First-principles data

[DFT-LDA] TiRhPtAl [I-4m2] (remark: doubtful: the average over energy may be far from the value at the Fermi level itself, and can even change the other way): density of states within about 0.2 eV of the Fermi level = 0.529 states/eV per atom
[TPSS] ordered Na0.5Li0.5O [P-6m2]: calculated smallest direct gap = 2.242 eV
[DFT (PBEsol)] ordered Sn0.25Si0.375Ge0.375 [Pm]: density of states within about 0.4 eV of the Fermi level = 0.076 states/eV per atom, shear modulus (Hill average) = 41.64 GPa, Young's modulus (Hill average) = 103.1 GPa, highest zone-centre vibration of the computed cell = 375.0 cm⁻¹, energy of mixing from SnGe3 and SnSi3 in the R3m structure = 19.39 meV/atom, Poisson's ratio (Hill average) = 0.238
[DFT-LDA] CaSnWO6 [P312]: elastic constant C33 = 101.1 GPa, elastic constant C44 = 47.96 GPa, Poisson's ratio (Hill average) = 0.303, longitudinal speed of sound in a polycrystal = 5.270 km/s, transverse speed of sound in a polycrystal = 2.801 km/s, elastic Debye temperature = 397.2 K
[HSE06 hybrid DFT] Y2Sc2AlN5 [R3m], +1% uniaxial strain along [1-100]: calculated band gap = 1.10 eV
[r2SCAN meta-GGA] Al2BiSbO8 [Immm]: calculated band gap = 1.07 eV
[rVV10] HfSe3 [P21/m], +1.5% uniaxial strain along [010]: calculated band gap = 0.21 eV [experiment: unstrained HfSe3 (ZrSe3 type, P21/m): optical gap 1.02 eV (diffuse reflectance spectroscopy)]
[DFT (PBEsol)] HfAuCuIn [F-43m], fixed HfPdCuIn cell: electron-phonon coupling constant λ = 0.405, electrons' mean free path at 300 K = 7.199 nm
[DFT (PBEsol)] BaCaZn2Sn2 [P-3m1]: resistivity at 300 K = 53.6 μΩ cm
[PET-OMat-S (machine-learned potential)] Co4PtNi [P6/mmm], at 3 GPa: lowest optical phonon at the zone centre (negative if imaginary) = 83.73 cm⁻¹
[mBEEF] CdLa3Y2 [P4/mmm]: volume = 33.8 Å³ per atom
[MACE-MPA-0+D3(BJ) (machine-learned potential)] rhombohedral antimony telluride (remark: without LO-TO splitting): highest zone-center phonon frequency = 174 cm⁻¹ [experiment: highest zone-centre phonon 166.4 cm⁻¹ (Raman)]
[HSE06+D3(BJ)] La4Te3SeCl4 [Fmm2]: highest zone-centre vibration of the computed cell = 219.7 cm⁻¹
[MACE-MPA-0 (machine-learned potential)] TaNb5N6 [P-6m2] (remark: without LO-TO splitting): highest zone-center phonon frequency = 621 cm⁻¹
[HSE06 hybrid DFT] Ti3WZn2 [P4/mmm]: volume = 15.8 Å³ per atom
[DFT (PBEsol)] HfTi2Pt4Sb4 [I-42m]: formation energy = -0.78 eV per atom